DFT results

VHfCN (R3m, rhombohedral)
functional: rVV10
remark: doubtful: it includes the strain energy of another functional's geometry
formation energy from the elements: -1.02 eV/atom

Pt5Ge2Si3 (P2/m), at 4.5 GPa
functional: r²SCAN
computed band gap E_g: 0.00 eV

Ba3WO6 (Fm-3m), at 10 GPa
functional: r²SCAN
hole eff. mass (directional harmonic avg.): 0.729 mₑ

In2Tl2Al3Sb7 (R3m, rhombohedral)
functional: PET-OMat-S (machine-learned potential)
formation energy from the elements: -0.03 eV/atom

Pb4CdS3Se2 (R3m, rhombohedral)
functional: HSE
computed smallest valence-to-conduction band gap at the same k-point: 0.998 eV

Ni12AlAs3 (P4/mmm, tetragonal)
functional: SevenNet-0 (machine-learned potential)
formation energy from the elements: -0.24 eV/atom

TiMnTe4 (C2/m, monoclinic), at 4 GPa
functional: PBEsol+DMFT
largest local d moment surviving at long times in the paramagnet: 3.230 μ_B
largest unscreened (instantaneous) d-shell local moment: 3.442 μ_B

NbNi2Fe (P4/mmm, tetragonal)
functional: MS1
remark: doubtful: it includes the strain energy of another functional's geometry
formation energy from the elements: -0.03 eV/atom

cadmium oxide (Pm-3m, cubic), at 12 GPa
functional: HSE
computed band gap E_g: 0.00 eV
experiment: CdO (phase not stated) at ambient pressure: band gap 0.84 eV (100 K, indirect, thermoreflectance)

Rb2LiRhF6 (Fm-3m, cubic)
functional: r²SCAN
computed smallest valence-to-conduction band gap at the same k-point: 2.460 eV

Ni7Mg (Fm-3m), +1% biaxial strain in the (001) plane, other dimensions held
functional: GGA-PBEsol
computed band gap E_g: 0.00 eV

C6H4S4 (P-1), at 1 GPa
functional: HSE06+D3(BJ)
cell volume per atom: 13.1 Å³ per atom
experiment: C6H4S4 (P-1) at ambient pressure: volume 14.46 Å³/atom (100 K, diffraction)